DFT results

compound	symmetry	theory	elastic constant C33 [GPa]	elastic constant C44 [GPa]	elastic constant C66 [GPa]	lab value
uranium dioxide (UO2)	Fm-3m, no. 225	BLYP	356	58.8	58.8	C44 64.1 GPa (single crystal, 300 K)